compound	symmetry	case	method	remark	theoretical bandgap energy [eV]	observed
Sc₃InN₄	No. 123	-	PBE0	-	2.08	-
ScAlO₃	No. 167	P = 5 GPa	DFT (LDA)	-	4.01	-
Na₃LiAl₄O₈	No. 5	keeping the LiCu₃Al₄O₈ lattice	DFT-PBEsol	-	4.09	-
brookite TiO₂	-	biaxially strained by -1.2% in the (001) plane	hybrid DFT (HSE06)	-	3.79	unstrained TiO2 (brookite, Pbca): band gap = 3.2 eV
VSnS4	P2/m	+3% biaxial strain in the (100) plane	DFT (LDA)	-	0.00	-
InGaAsSb	No. 160	biaxially strained by +3.6% in the (0001) plane	revPBE	-	0.00	-
YScAl₂N₄	No. 25	-	PBEsol0	-	2.48	-
SnGeTe₂	No. 166	-	DFT-PBEsol	doubtful: the gap is so narrow that the bands may be crossed or inverted	0.10	-
PbBi₂Se₄	-	nanosheet, +3% in-plane uniaxial strain perpendicular to the shortest lattice vector	DFT-PBE	-	0.74	-
GaAl₂PAs₂	No. 156	-1% uniaxial strain parallel to [0001]	GLLB-SC	-	2.24	-
In₂AlPAs₂	No. 44	under +1.5% shear between [010] and [001]	rev-vdW-DF2	-	0.27	-
CaCd₂P₂	No. 164	biaxially strained by -2% in the (0001) plane	HSE06@PBE	-	1.69	unstrained CaCd2P2 (P-3m1): band gap = 1.58 eV (powder, photoluminescence)
In₂Hf₂O₇	No. 12	-	PBE0@PBE	-	4.89	-
CdSnO₂	No. 99	P = 1 GPa	HSE06@PBE	-	0.92	-
WMoSe₂Te₂	-	nanosheet	HSE03	-	0.40	-
TaWSe4	-	sheet, +1% uniaxial strain in its plane, at right angles to a shortest lattice vector	DFT-PBE	-	0.00	-
SrAl2HfO6	P4/mmm	at 1.5 GPa	DFT-PBE	-	2.15	-
HfVN₂	No. 187	biaxially strained by -1.2% in the (0001) plane	DFT (r2SCAN)	-	0.00	-
Cd₂SSe	No. 156	-	PBE0	-	2.30	-
MgZn3O4	P3m1	-1.2% biaxial strain in the (0001) plane	PBE0+D3(BJ)	-	3.54	Mg0.25Zn0.75O (alloy, wurtzite, P63mc): band gap = 3.8 eV (film, 300 K, optical absorption)
rock-salt NaBr	Fm-3m	at 6 GPa	PBE0@PBE	-	6.76	NaBr (rock-salt, Fm-3m) at ambient pressure: band gap = 7.5 eV (approximate)
InAlPAs	P3m1	+0.5% biaxial strain in the (0001) plane	PBE0@PBE	-	2.58	-
NaLaZr₂O₆	No. 8	-	PBE0@PBE	-	6.14	-
BrF₃	No. 36	uniaxial [001] strain of +3%, laterally clamped	HSE06@PBE	-	3.99	-